optB88-vdW predicts that CsCl-type CsBr in Pm-3m (remark: without LO-TO splitting) has a highest phonon wavenumber at q = 0 (without LO–TO splitting) of 76 cm^-1. When it is measured, the highest zone-centre phonon is 76.39 cm⁻¹ (measured phonon dispersion).

PET-OMat, harmonic, on a structure that the potential relaxed and DFT didn't predicts that Ta4AlC3 in P63/mmc (remark: without LO-TO splitting) has a highest phonon wavenumber at q = 0 (without LO–TO splitting) of 694 cm^-1. When it is measured, the highest zone-centre phonon is 685 cm⁻¹ (α, highest Raman-active mode, E1g, Raman spectroscopy).

DFT-r2SCAN gives LiF in Fm-3m (remark: without LO-TO splitting) a highest phonon wavenumber at q = 0 (without LO–TO splitting) of 319 cm^-1. Experiment gives LiF (Fm-3m) a highest zone-centre phonon of 305.2 cm⁻¹.

PET-MAD, harmonic, on a structure that the potential relaxed and DFT didn't predicts that Sn4As3 in R-3m (remark: without LO-TO splitting) has a highest phonon wavenumber at q = 0 (without LO–TO splitting) of 166 cm^-1. As measured, Sn4As3 (R3m) has a highest zone-centre phonon of 178 cm⁻¹ (single crystal, polarized Raman).

revPBE predicts that Nb2AlC MAX phase in P63/mmc (remark: without LO-TO splitting) has a highest phonon wavenumber at q = 0 (without LO–TO splitting) of 626 cm^-1.

DFT (LDA) gives CaWO4 in I4_1/a (remark: without LO-TO splitting) a highest phonon wavenumber at q = 0 (without LO–TO splitting) of 917 cm^-1. In experiments on it, the highest zone-centre phonon is 910 cm⁻¹ (spontaneous Raman).

DFT-r2SCAN predicts that MgFe2O4 in Imma (remark: without LO-TO splitting) has a highest phonon wavenumber at q = 0 (without LO–TO splitting) of 679 cm^-1.

MS2 predicts that SbSeI in Pnma (remark: without LO-TO splitting) has a highest phonon wavenumber at q = 0 (without LO–TO splitting) of 216 cm^-1. As measured, SbSeI (Pnma) has a highest zone-centre phonon of 206 cm⁻¹ (film, Raman scattering).